DFT results

laurite (ruthenium disulfide), uniaxially strained by -3% along [111] | HSE06@PBE | calculated band-gap energy: 1.52 eV; vs experimental value: unstrained RuS2 (Pa-3): band gap = 1.22 eV (single crystal, optical absorption)
CdZnSe2 (R3m), -1% biaxial strain in the (0001) plane | PET-OMAD-S+D3(BJ) (machine-learned potential) | mean atomic volume: 24.1 Å³/atom
CuPt-ordered In0.5Ga0.5P (R3m) | revPBE+D3(BJ) | mean atomic volume: 22.9 Å³/atom
copper(I) selenide (Cu2Se) (Pn-3m) | GW (G0W0@PBE) | calculated smallest direct gap: 2.194 eV; vs experimental value: Cu2Se (fluorite, Fm-3m): band gap = 1.2 eV (300 K, direct, uncertain)
quartz-type germanium dioxide | PBEsol | density ρ: 4.251 g/cc | length of lattice vector a: 4.987 Å | lattice constant c: 5.691 Å; vs experimental value: density = 4.228 g/cm³ (hexagonal, α-quartz type), a = 4.989, c = 5.653 Å (298 K, diffraction)
FeCoNi2 intermetallic (Cm), (001) biaxial strain, ε = +2% | LDA (remark: doubtful) | near-Fermi-level density of states (DOS, window half-width ≈ 0.2 eV): 1.075 states/eV per atom | mean Fermi speed: 2.498 10⁵ m/s | spin polarisation near the Fermi level: -59.69 % | largest single-site spin moment (m_max): 2.400 Bohr magnetons | strain energy: 9.092 meV/atom
chromium manganese arsenide (Cr3Mn3As2) (C2) | PBE | largest single-site spin moment (m_max): 2.140 Bohr magnetons
GdZnPb intermetallic (P6_3/mmc) | PBEsol | largest single-site spin moment (m_max): 6.972 Bohr magnetons
vanadium tantalum niobium oxide (V2TaNbO8) (C222), (001) biaxial strain, ε = -1.5% | SevenNet-0 (machine-learned potential) | strain energy: 2.693 meV/atom | avg. in-plane stress (+ = tension): -2.241 GPa
Hf2ZrTi2S10, sheet | HSE06 | electron affinity (EA): 5.22 eV
tantalum tin sulfide (TaSnS4) (Cmmm) | PBEsol | mean atomic volume: 21.7 Å³/atom
RbZn2AsSe (I-4m2) | MACE-MPA-0 (machine-learned potential) (remark: without LO-TO splitting) | highest optical phonon frequency at Γ: 192 cm^-1
aluminum indium gallium oxide (Al2InGaO6) (P-6m2), lattice fixed to that of Sc2InGaO6 | HSE06 | calculated band-gap energy: 2.61 eV
Sr2RhO2S2 (Imm2), -1.5% uniaxial strain along [001] | PBE | net spin moment: 0.12 μB per atom
Mg2HgIn2Bi intermetallic (Pm) | MACE-MPA-0 (machine-learned potential) | mean atomic volume: 25.7 Å³/atom
RbSnBr2I (P4/mmm) | PBE+D3(BJ) (remark: without LO-TO splitting) | highest optical phonon frequency at Γ: 87 cm^-1
NbAu intermetallic (P4/nmm), lattice fixed to that of NbW | PBEsol | near-Fermi-level density of states (DOS, window half-width ≈ 0.2 eV): 0.642 states/eV per atom
hafnium silicate (HfSiO4) (P-42_1m), 2.5 GPa | LDA | reciprocal of the direction-averaged inverse hole effective mass: 2.110 m0
ordered Hf0.5Zr0.5O2 (R-3m) | r2SCANh | calculated smallest direct gap: 5.104 eV
gallium aluminum arsenide (Ga2AlAs3) (Cm) | r2SCAN (remark: doubtful: it includes the strain energy of another functional's geometry) | formation energy from the elements: -0.51 eV atom⁻¹
ordered In0.625Ga0.375N (Cmm2) | PET-MAD-S 1.6 (machine-learned potential) | softest optical mode frequency at q = 0 (negative if unstable): 96.83 cm^-1
PtSTe, 2D sheet | r2SCAN (remark: doubtful) | electron work function: 3.97 eV
InSbSe3 (R3m), 8 GPa | PET-MAD-S 1.6 (machine-learned potential) | mean atomic volume: 22.5 Å³/atom
TiTaNbN3 (Imm2), +2.4% biaxial strain in the (010) plane | SevenNet-0 (machine-learned potential) | mean atomic volume: 10.9 Å³/atom
Cu8O3S (P-42m), uniaxially strained by +1% along [110] | MACE-MPA-0+D3(BJ) (machine-learned potential) (remark: doubtful: it relaxed to a cell whose proportions differ from the given one's by over 8%) | strain energy: -0.012 meV/atom | σ (uniaxial, tension positive): -0.037 GPa
Zr2Nb3C2N3 (R3m), (11-20) biaxial strain, ε = -1% | r2SCAN | lattice constant c: 38.60 Å | density ρ: 7.695 g/cc | mean nearest-neighbour distance: 2.215 Å | distance from niobium to the closest atom in its first coordination shell: 2.180 Å | maximum distance from Nb to its first-shell neighbors: 2.306 Å | relative change in the (11-20) interplanar spacing: 0.665 %
monoclinic InSe (C2/m) | PBE+D3(BJ) | density ρ: 6.253 g/cc | mean nearest-neighbour distance: 2.683 Å | length of lattice vector a: 11.85 Å | b: 4.126 Å | lattice constant c: 4.503 Å | cell angle beta (conventional cell): 110.8 degrees; vs experimental value: InSe (phase not stated): density = 5.55 g/cm³
aluminum oxyiodide (AlOI) (Pmmn) | PBE+D3(BJ) (remark: without LO-TO splitting) | highest optical phonon frequency at Γ: 707 cm^-1
Sb2STe2, 2D sheet, +2.25% in-plane biaxial strain | LAK (remark: doubtful) | ionization potential (IP): 6.21 eV
vanadium iron carbide (VFeC) (P3m1), uniaxially strained by +1.6% along [0001] | PBEsol | near-Fermi-level density of states (DOS, window half-width ≈ 0.2 eV): 0.935 states/eV per atom | mean Fermi speed: 2.331 10⁵ m/s | spin polarisation near the Fermi level: 15.52 % | largest single-site spin moment (m_max): 0.981 Bohr magnetons | strain energy: 2.194 meV/atom
CaTiMoO6 (P312), -2% uniaxial strain along [0001] | AM05 | calculated smallest direct gap: 2.758 eV
InBN2 (Pmmn) | PBE | mean atomic volume: 12.0 Å³/atom